Q: What does hybrid DFT (HSE06) give for Ir2Ni in #164 (remark: doubtful)?
A: The V/N is 13.4 Å3/atom.

Task: estimate the EAM (force field) result for CuAl2-type Zr2Ni (under uniaxial strain of +0.75% in the [110] direction).
Answer: V/N 17.8 Å3/atom
Experimentally, unstrained Zr2Ni (I4/mcm) has a volume of 18.47 Å³/atom (diffraction).